Calculated properties

| formula | symmetry | case | lab value | functional | result |
|---|---|---|---|---|---|
| SrNaSb | F-43m | - | - | r2SCAN+rVV10 | bulk modulus K 27 GPa |
| K2NiF4-type Ca2GeO4 | - | - | - | derived from r2SCAN+rVV10, and from the RPA on the lowest face (on RPBE's orbitals, with r2SCAN+rVV10's relaxation) | Griffith fracture toughness K_Ic from the RPA surface energy 0.71 MPa √m |
| Ti3W10C13 | R-3m | - | - | r²SCAN | atomic volume 10.3 Å3/atom |
| SnScNaO4 | Pmc21 | elements: metals | - | DFT-LDA | lowest energy change on exchanging the positions of two dissimilar atoms 0.10 eV |
| kesterite Cu2ZnGeS4 | I-4 | - | band gap = 2.25 eV (single crystal, spectroscopic ellipsometry at room temperature), band gap = 2.11 eV (10 K, optical transmission); Cu2ZnGeS4 (wurtz-stannite, Pmn21): density = 4.346 g/cm³ (300 K, X-ray) | HSE | calculated min. direct gap 2.00 eV; calculated electronic band gap E_g with SOC included 2.00 eV; mass density 4.31 g cm⁻³; formation energy ΔE_cp relative to the most competing phases -19 meV/atom |
| BeIr2SrB | Fdd2 | - | - | r²SCAN | rigidity modulus 53 GPa; E-modulus 141 GPa |
| Hf3NiS6 | Pnma | - | - | r²SCAN | rigidity modulus 54 GPa; E-modulus 137 GPa |
| Cu47PdGe6 | P-6 | - | - | r²SCAN | mass density 9.12 g cm⁻³; formation energy ΔE_cp relative to the most competing phases 13 meV/atom; cohesive energy 3.90 eV per atom; density of states at the Fermi level 0.28 per eV per atom |
| GaBe2LiSe4 | I-4 | - | - | r²SCAN | r2SCAN-calculated ε_inf 5.73 |
| CdSi2As3I | Ama2 | - | - | r2SCAN+rVV10 | calculated E_gap 0.00 eV |
| MnCo2B | Pnma | - | - | r²SCAN | atomic volume 9.8 Å3/atom |
| Ac2Th | I4/mmm | - | - | r2SCAN+rVV10 | rigidity modulus 21 GPa; E-modulus 52 GPa |
| Sr3Cl2F4(001) surface | I4/mmm | - | - | r²SCAN | surface formation energy 0.23 J m-2 |
| 2H-VTe2 | P63/mmc | - | - | r2SCAN+rVV10 | mass density 6.47 g cm⁻³; formation energy ΔE_cp relative to the most competing phases 136 meV/atom; cohesive energy 3.72 eV per atom |
| Sb2Te2S | R-3m | - | - | r2SCAN+D4 | atomic volume 30.2 Å3/atom |
| Sc15GdO24 | P1 | - | - | r²SCAN | atomic volume 12.4 Å3/atom |